DFT results

With SevenNet-0 (machine-learned potential), we obtain for HfCu5Au4 (space group C2/m) a compression modulus of 139 GPa.
Calculations on C5H4Br2OS2 (space group C2/c, no. 15) (at 3 GPa) with r2SCAN+D3(BJ) yield a volume of 13 Å^3/atom. As measured, C5H4Br2OS2 (C2/c) at ambient pressure has a volume of 15.00 Å³/atom (100 K, diffraction).